DFT results

- Sn4SSeTe2 [P-1, no. 2]: MACE-MPA-0 (machine-learned potential) cell volume per atom 29 Å^3/atom
- MgSn3O4 [I4mm, no. 107]: rev-vdW-DF2 cell volume per atom 18 Å^3/atom
- cubic perovskite potassium bismuthate [Pm-3m, no. 221]: WC cell volume per atom 16 Å^3/atom
- yttrium tantalate [P21/c, no. 14]: GGA-PBE cell volume per atom 13 Å^3/atom; vs measured: YTaO4 (P2/c): volume 12.21 Å³/atom (diffraction)
- MoReS4 [Cm, no. 8]: LDA cell volume per atom 17 Å^3/atom
- NbWTe4 [Cm]: PBE+D3(BJ) cell volume per atom 24 Å^3/atom
- orthorhombic TaNi3: EAM (force field) cell volume per atom 12 Å^3/atom; vs measured: volume 12.34 Å³/atom (diffraction)
- Ti4Mo3WC4N4 [P3m1]: GGA-PBE cell volume per atom 10 Å^3/atom